Calculated properties

With DFT-r2SCAN, we obtain for ordered Ga0.75Al0.25Sb (P-43m) (at 8 GPa) an average lattice thermal conductivity at room temperature of 30.27 W/(m K) and an isotropic average of the lattice thermal conductivity tensor at room temperature in the absence of isotopic disorder of 31.15 W/(m K).
With r2SCAN+SOC, we obtain for LaTiCu2Ga (I-4m2) (on the lattice of LaTiIr2Ga) a computed energy gap of 0.00 eV.
Calculations on WO3 (Im-3) with DFT-PBEsol (remark: without LO-TO splitting) yield an ω_max(Γ) of 1021 cm-1.
With r2SCAN+D4, we obtain for PoTeSe4 (P2/m) (+5.4% shear strain between [100] and [010]) a strain energy per atom of 7.529 meV atom⁻¹ and a σ_shear of 1.550 GPa.
Calculations on Sn2Bi2Te5 (P-3m1) with rVV10 yield a lowest Γ-point phonon frequency excluding acoustic modes (imaginary reported as negative) of 24.18 cm-1.
Calculations on YZr3N4 (Pm-3m) with LAK yield a volume of 12.9 Å3/atom.
Calculations on InSeH (P1) with r2SCAN+D3(BJ) yield a lowest Γ-point phonon frequency excluding acoustic modes (imaginary reported as negative) of 39.36 cm-1.
With DFT-HSE06, we obtain for Nb6ReAl (Pm-3) a computed energy gap of 0.00 eV.
Calculations on Zn5S2SeTe2 (R3m) (+1.5% uniaxial strain along [1-100]) with DFT-HSE06 yield an avg. transverse strain ε_T of -0.405 %.
Calculations on TiZr2S3Se3 (P3m1) with r2SCAN+D3(BJ) yield a lowest Γ-point phonon frequency excluding acoustic modes (imaginary reported as negative) of 23.56 cm-1.
With HISS, we obtain for Ti3Ag4 (I4/mmm) a density of states within about 0.2 eV of the Fermi energy of 0.356 states/eV per atom, a spin polarization near E_F of 5.26 % and a highest spin magnetic moment among all atomic sites of 1.026 Bohr magnetons.
Calculations on Pt5S3Se5Te2 (P3m1) with DFT (LDA) (remark: doubtful: it includes the strain energy of another functional's geometry) yield a formation energy from the elements of -0.40 eV atom⁻¹.
Calculations on AuO (I41/a) with DFT-r2SCAN yield a crystal density of 12.39 g/cm^3, an average distance from each atom to its closest neighbor of 2.026 Å, an a-axis lattice constant of 6.821 Å, a lattice parameter c of 9.818 Å and an average distance from the Au site to its first coordination shell of 2.030 Å.
With DFT-PBEsol, we obtain for delafossite AgAlO2 (R-3m) an elastic stiffness constant C33 of 498.5 GPa, an elastic stiffness constant C44 of 19.81 GPa and a ν (Hill average) of 0.335.
With HISS, we obtain for NiGe2 (Fm-3m) a computed energy gap of 0.00 eV.
Calculations on Na3In2GaO6 (P-31m) (+2% uniaxial strain along [0001]) with evGW0@r2SCAN yield a computed smallest direct gap of 4.155 eV.
Calculations on L12 Au3Cu (+2.4% shear strain between [110] and [001]) with MS2 yield a computed energy gap of 0.00 eV. When unstrained Au3Cu (ordered L1_2, Pm-3m) is measured, the band gap is 0 eV (metallic, no gap).
With DFT-HSE06, we obtain for ilmenite-type LiNbO3 (+4.5% shear strain between [1-100] and [11-20]) a computed energy gap of 5.44 eV. In experiments on unstrained LiNbO3 (R3c), the optical gap is 3.8 eV (single crystal, onset of fundamental absorption, approximate).
Calculations on A15 Nb3Si with DFT-HSE06 (remark: doubtful: the cell's symmetry or starting geometry may have kept it from a lower structure) yield a density of states within about 0.2 eV of the Fermi energy of 1.073 states/eV per atom.
With PET-OMat-S (machine-learned potential), we obtain for Na3CuCl4 (I-42m) a formation energy from the elements of -1.54 eV atom⁻¹.
With DFT (LDA), we obtain for tetragonal PtS (at 9 GPa) a computed smallest direct gap of 0.617 eV. When PtS (P42/mmc) at ambient pressure is measured, the optical gap is 1.4 eV (at an unstated temperature, by diffuse reflectance).
With DFT-PBEsol, we obtain for stannite Cu2HgSiTe4 (I-42m) (remark: without LO-TO splitting) an ω_max(Γ) of 348 cm-1.
With DFT-PBEsol, we obtain for ordered Rb0.5K1.5S (P-4m2) an elastic stiffness constant C13 of 12.19 GPa, an elastic stiffness constant C33 of 35.06 GPa, an elastic stiffness constant C44 of 7.91 GPa, a ν (Hill average) of 0.298, a longitudinal sound speed in the polycrystalline material of 3.841 km s⁻¹ and a shear sound speed (polycrystalline) of 2.059 km s⁻¹.
Calculations on KIBr2 (P63/mmc) with DFT-PBEsol yield a static dielectric constant of 6.0.